1. HfWO5 [Pmma], at 2.5 GPa: DFT (PBEsol) (remark: without LO-TO splitting) ω_max(Γ) 982 1/cm
2. trinickel aluminide [Pm3̄m, #221], on the lattice of Pt3Al: DFT-LDA N(E) within ~0.2 eV of EF 1.241 states/eV per atom, Fermi velocity averaged over the Fermi surface 1.876 10⁵ m/s, spin polarization P close to the Fermi level -51.93 %, largest on-site spin moment 0.271 μB [expt.: unstrained Ni3Al (cubic Cu3Au type (L1_2), Pm-3m): ordered moment = 0.075 μB (for Ni, magnetisation)]
3. Cd2Zn2S3Se [P3m1], +0.5% uniaxial strain along [0001]: Stillinger-Weber (force field) E_strained − E_unstrained 0.195 meV/atom, σ (uniaxial, tension positive) 0.558 GPa
4. TiHfCN [P4/mmm, #123]: r2SCAN meta-GGA formation energy -1.58 eV atom⁻¹
5. Sb₂SeTe₂ [R3m, #160], -1% uniaxial strain along [11-20]: vdW-DF-cx average volume per atom 30.8 Å3/atom [expt.: unstrained Sb2SeTe2 (R-3m): volume = 30.32 Å³/atom (302 K, diffraction)]
6. ordered Pd₂Ge₀.₅Sn₀.₅ [P6̄m2, #187]: DFT (PBEsol) N(E) within ~0.2 eV of EF 0.467 states/eV per atom
7. A15 Mo₃Pt [Pm3̄n, #223], +1% biaxial strain in the (111) plane: EAM (force field) E_strained − E_unstrained 3.661 meV/atom, average of the two in-plane principal stresses (tension taken as positive) 3.680 GPa
8. D022 tantalum trialuminide, +1% uniaxial strain along [110]: EAM (force field) (remark: without LO-TO splitting) ω_max(Γ) 276 1/cm
9. In3As2Sb [Cm]: PBEsol+D3(BJ) (remark: doubtful: it includes the strain energy of another functional's geometry) formation energy -0.06 eV atom⁻¹
10. wolframite-type magnesium tungstate, -1% biaxial strain in the (010) plane: r2SCAN meta-GGA average volume per atom 10.8 Å3/atom [expt.: unstrained MgWO4 (P2/c): volume = 11.00 Å³/atom (diffraction)]
11. CoNiO2 [R-3m], -2.4% biaxial strain in the (11-20) plane: DFT (PBE) average volume per atom 9.1 Å3/atom
12. InAlO₃ [P6₃/mmc, #194], at 4.5 GPa: DFT (PBEsol) effective mass of electrons 0.27 m_0